crystal	symmetry	theory	result	experiment
Nb3Cu2As4	R3m	r²SCAN	formation energy -0.47 eV/atom	-
Cu2HfSe4Tl2	C222, no. 21	r²SCAN+rVV10	magnetic moment 0.00 μB/atom	-
Be2N2Zn	P2/m, no. 10	r²SCAN	density 4.51 g/cm³; energy above competing phases 88 meV/atom; cohesive energy 4.46 eV/atom	-
Ba2ScO3F	P4/nmm	GGA-PBE	formation energy -3.26 eV/atom	-
LaZn2	Fd-3m, no. 227	GGA-PBE	formation energy -0.33 eV/atom	LaZn2 (Imma): formation enthalpy -101 kJ/mol (give or take 0.061, at 298 K, by solution calorimetry in tin)
FeMnNiPt2	Cm, no. 8	r²SCAN	largest atomic moment 3.84 μB; magnetisation 1.43 T; size of the spin polarisation at Fermi level 38 %; lead of parallel spins over the best other order 7 meV per magnetic atom	-
CCeSi2Ti2	P4/mmm, no. 123	GGA-PBE	formation energy -0.76 eV/atom	-
cubic BiRb3	-	r²SCAN+rVV10	shear modulus 7 GPa; Young's modulus 17 GPa	-
Be4Ni5P	P4/m, no. 83	r²SCAN	computed band gap 0.00 eV	-
rutile O2Sn	-	r²SCAN	bulk modulus 207 GPa	bulk modulus 205 GPa
As4FeOs	P21212, no. 18	r²SCAN	magnetic moment 0.00 μB/atom	-
Cl4I2MnRe	C2, no. 5	r²SCAN+U	density 4.27 g/cm³; energy above competing phases 37 meV/atom	-